- CaC2-I (space group I4/mmm): GGA-PBEsol volume 15.4 Å³ per atom; vs experiment: CaC2 (P-1): volume = 16.32 Å³/atom (diffraction)
- GeSiZr2 (space group C2/m): optB88-vdW volume 19.3 Å³ per atom
- TiMo6 (space group Fmmm): GGA-PBEsol volume 15.4 Å³ per atom
- Ag3AsCa3P2 (space group P-6), [1-100] axis strained uniaxially by -1%: GGA-PBEsol volume 19.5 Å³ per atom
- FeLa2O6Sc (space group P4/mmm): SevenNet-l3i5 (machine-learned potential) volume 12.9 Å³ per atom
- AgH8InTl4 (space group Cmmm): GGA-PBE volume 19.2 Å³ per atom
- EuB2Se4 (space group R-3): PBE+U volume 26.8 Å³ per atom
- B3GaN3Sb (space group Cm): PBE+D3(BJ) volume 12.3 Å³ per atom